## ZrPtSSe3 (P3m1), +2.25% biaxial strain in the (0001) plane
SCAN+rVV10 results
calculated bandgap: 0.3 eV

## zinc-blende CdSe, uniaxial [110] strain of +2%
DFT-PBEsol results
volume: 28 Å^3/atom
measured: unstrained CdSe (P63mc): volume 28.05 Å³/atom (diffraction)

## tetragonal Ni2CuGa (No. 139)
DFT-PBEsol results
formation energy: -0.3 eV/atom

## rhombohedral Sr2LaNbO6 (No. 148)
mBEEF results
volume: 15 Å^3/atom

## cubic Rb3BiSe4 (No. 217)
DFT-PBEsol results
lowest Γ-point phonon frequency excluding acoustic modes (imaginary reported as negative): 40.97 cm⁻¹
optical birefringence (extraordinary minus ordinary): 0.000

## trigonal LaLuO3 (No. 156), at 6 gigapascals
PET-OMat-S (machine-learned potential) results
remark: without LO-TO splitting
highest-frequency Γ mode without LO–TO splitting: 533 cm⁻¹

## cubic NaLuRuH6 (No. 216), [110], [001] shear strain component = +4.5%
DFT-r2SCAN results
static dielectric constant ε_0: 13

## ZrAgAl (P-6m2)
AM05 results
DOS near E_F (about ±0.2 eV): 0.711 states/eV per atom
mean Fermi velocity ⟨v_F⟩: 3.527 10⁵ m/s

## tetragonal Ti2Ta2Ru (No. 139)
DFT-r2SCAN results
volume: 16 Å^3/atom

## monoclinic Te4Sb3AsCl4 (No. 8), biaxially strained by -3% in the (001) plane
DFT (LDA) results
volume: 28 Å^3/atom

## tetragonal TaNb2Mo5 (No. 139)
PET-OMat-S (machine-learned potential) results
shear modulus (VRH average): 77.16 GPa
Young's modulus E in the Hill approximation: 207.6 GPa
c11: 321.6 GPa
c12: 199.4 GPa
c13: 151.2 GPa
c33: 368.8 GPa

## orthorhombic Al3P2As (No. 25)
DFT-r2SCAN results
harmonic average of the effective mass of holes over crystal directions: 0.425 m_e